At the PBEsol level, tetragonal AlGaInTe4 (I-4, no. 82) shows a length of lattice vector a of 6.751 Å, a lattice constant c of 9.875 Å, a ρ of 5.328 g cm⁻³ and an average nearest-neighbor distance ⟨dNN⟩ of 2.681 Å.

At the r2SCAN level, ZrNbAl6 (Amm2) shows a cell volume per atom of 16.4 A^3/atom.

At the PBEsol level, tetragonal Ag4Ba2GaIn3 (P-4m2, no. 115) (uniaxial strain ε = -1% along [110]) shows an average DOS within approximately ±0.2 eV of the Fermi level of 0.671 states/eV per atom, a strain energy of 0.200 meV/atom and a uniaxial stress (tension positive) of -0.220 GPa.

At the PBEsol level, trigonal Mn4S3Se (P3m1, no. 156) (constrained to the Cd4S3Se lattice) (remark: doubtful: the gap is so narrow that the bands may be inverted) shows a CBM effective mass of 2.00 m_0.

According to PET-OMAD-S (machine-learned potential), CdGeO3 (R-3c) (at 10 GPa) has a cell volume per atom of 9.9 A^3/atom. Measurements on CdGeO3 (C2/c) at ambient pressure find a volume of 13.41 Å³/atom (diffraction).

At the PET-OMat-S (machine-learned potential) level, monoclinic HfLi2N6Zr3 (Cm, no. 8) (at 6 GPa) shows a cell volume per atom of 11.4 A^3/atom.

At the r2SCAN level, monoclinic MoSi4TiZr2 (Pm, no. 6) shows a cell volume per atom of 16.0 A^3/atom.

According to CHGNet 0.3.0+D3(BJ) (machine-learned potential), orthorhombic CO2 (carbon dioxide) (Pbcn, no. 60) (at 4.5 GPa) has a cell volume per atom of 10.8 A^3/atom. In the lab, CO2 (Pa-3) at ambient pressure shows a volume of 14.82 Å³/atom (150 K, diffraction).

According to HSEsol, fcc gold (biaxially strained by -0.75% in the (111) plane) has an average DOS within approximately ±0.2 eV of the Fermi level of 0.232 states/eV per atom and an average vF of 16.52 10⁵ m/s.

At the HSE06 level, tetragonal AlGeTa (I4mm, no. 107) (constrained to the WAlGe lattice) shows a theoretical band-gap energy of 0.00 eV.

According to LDA, orthorhombic Cl3In2Na (Immm, no. 71) has a cell volume per atom of 26.2 A^3/atom.

According to PET-OMat-S (machine-learned potential), hexagonal Ni3W (P6_3/mmc, no. 194) (biaxially strained by +1.2% in the (11-20) plane) has a cell volume per atom of 12.1 A^3/atom.